Calculated properties

compound	symmetry	system	method	remark	result	measured
B2 plutonium antimonide	-	-	DFT-r2SCAN	-	density of states within about 0.2 eV of the Fermi level 2.473 states/eV per atom; mean Fermi velocity 1.516 10⁵ m/s; spin polarisation near the Fermi level 57.33 %; largest spin moment on one atom 5.402 μB	PuSb (Fm-3m): ordered moment = 0.75 μB (single crystal, for Pu, neutron diffraction)
FeCr2S4	Fd-3m	-	DFT-PBEsol	not the ground state	formation energy -0.55 eV/atom	formation enthalpy = -566.8 kJ/mol (daubreelite, 298.15 K)
WSrF6	No. 225	-	DFT-r2SCAN	-	lowest optical phonon at the zone centre (negative if imaginary) 27.13 cm⁻¹	-
Ta2MgS4	No. 44	at 4 GPa	TPSSh	-	calculated band gap 0.61 eV	-
Zn2CuBa	No. 63	-0.75% uniaxial strain along [100]	PET-OMat-S (machine-learned potential)	-	volume 23.2 Å³/atom	-
W2Zr2N3	No. 12	+1.6% uniaxial strain along [100]	HISS	-	calculated band gap 0.00 eV	-
Al2CoPt2MnTi2	No. 115	-	DFT-PBEsol	-	volume 13.5 Å³/atom	-
ordered Cd0.2Zn0.8Se0.6Te0.4	No. 8	-	DFT-HSE06	-	lattice constant a 13.94 Å; lattice constant b 4.206 Å; lattice constant c 10.38 Å; density 5.437 g/cm³; mean distance to the nearest neighbour 2.532 Å; β of the conventional cell 119.6 °	-
CdPd5Sb	No. 123	on the lattice of Pd5InSb	DFT-PBEsol	-	density of states within about 0.2 eV of the Fermi level 0.368 states/eV per atom	-
Pb3SnO6	No. 146	-	rev-vdW-DF2	-	shear modulus (Hill average) 24.81 GPa; Young's modulus (Hill average) 64.72 GPa; elastic constant C11 150.7 GPa; elastic constant C12 79.50 GPa; elastic constant C13 45.26 GPa	-
vanadium disilicide	No. 62	-	DFT-PBEsol	-	formation energy -0.43 eV/atom	VSi2 (P6222): formation enthalpy = -125.52 kJ/mol (298 K)
KTlPb2Br6	R3	-	PET-OMAD-S (machine-learned potential)	-	volume 37.2 Å³/atom	-
ordered NiMoSi1.5Ge0.5	No. 99	-	BEEF-vdW	-	formation energy -0.12 eV/atom	-
InCo2Lu	No. 51	-	AM05	doubtful: it includes the strain energy of another functional's geometry	formation energy -0.22 eV/atom	-
C2H8N4O3	No. 14	at 0.5 GPa	rVV10	-	calculated smallest direct gap 5.042 eV	-
SnCu4Sc	No. 216	-	DFT-PBEsol	-	density of states within about 0.2 eV of the Fermi level 0.674 states/eV per atom	-
Au2TlInS4	P2221	-	DFT (LDA)	-	density of states within about 0.4 eV of the Fermi level 0.218 states/eV per atom	-
D022 titanium trialuminide	-	-	DFT-r2SCAN	-	lattice constant a 3.824 Å; lattice constant c 8.565 Å; density 3.417 g/cm³; mean distance to the nearest neighbour 2.704 Å	a = 3.849 Å (tetragonal), density = 3.4 g/cm³
ordered Mo0.5W0.5C	No. 187	-	MACE-MPA-0 (machine-learned potential)	-	shear modulus (Hill average) 198.8 GPa; Young's modulus (Hill average) 516.4 GPa; elastic constant C11 683.6 GPa; elastic constant C12 262.6 GPa; elastic constant C13 279.8 GPa; elastic constant C33 866.2 GPa	-
ZrSe3	P21/m	+1% biaxial strain in the (001) plane	rev-vdW-DF2	-	median energy of the optical transitions 3.478 eV; energy relative to the unstrained cell 1.651 meV/atom; mean in-plane stress, positive in tension 1.157 GPa	-
orthorhombic silicon(IV) sulfide	-	-	HSE06+D3	-	longest distance from S to its first shell of neighbours 2.126 Å	-
CuGdO2	No. 194	-	SevenNet-l3i5 (machine-learned potential)	-	elastic constant C44 12.56 GPa; Poisson's ratio (Hill average) 0.378; longitudinal speed of sound in a polycrystal 4.840 km/s; transverse speed of sound in a polycrystal 2.144 km/s; elastic Debye temperature 283.9 K	-
anticotunnite dilithium sulfide	-	-	PBEsol+D3	-	volume 13.7 Å³/atom	Li2S (Fm-3m): volume = 15.62 Å³/atom (diffraction)
Al3Au2IrHf3	No. 189	-	LDA+SOC	-	density of states within about 0.2 eV of the Fermi level 0.545 states/eV per atom	-
ReTa4	No. 87	-	TM	doubtful: it includes the strain energy of another functional's geometry	formation energy -0.20 eV/atom	-
NiIr2W3	No. 123	-	DFT-PBEsol	-	formation energy -0.16 eV/atom	-
YGaO3	P4mm	-	rev-vdW-DF2	-	shear modulus (Hill average) 28.35 GPa; Young's modulus (Hill average) 78.69 GPa; elastic constant C11 234.9 GPa; elastic constant C12 120.4 GPa; elastic constant C13 64.85 GPa	-
CuAgPb2S2F2	No. 115	-	PET-MAD-S 1.6 (machine-learned potential)	without LO-TO splitting	highest zone-center phonon 287 cm-1	-
SnPd	No. 62	-0.8% uniaxial strain along [010]	DFT-PBEsol	-	volume 19.0 Å³/atom	unstrained SnPd (Pnma): volume = 18.74 Å³/atom (diffraction)
Al2In4NAs5	No. 156	-	DFT-PBEsol	-	volume 24.1 Å³/atom	-
Sc2FeCo3	R-3m	-	SevenNet-l3i5 (machine-learned potential)	-	formation energy -0.38 eV/atom	-
Co3Ir3Nb2	No. 187	-	PET-OMat-S (machine-learned potential)	-	elastic constant C44 105.4 GPa; Poisson's ratio (Hill average) 0.284; longitudinal speed of sound in a polycrystal 5.467 km/s; transverse speed of sound in a polycrystal 3.004 km/s; elastic Debye temperature 414.9 K	-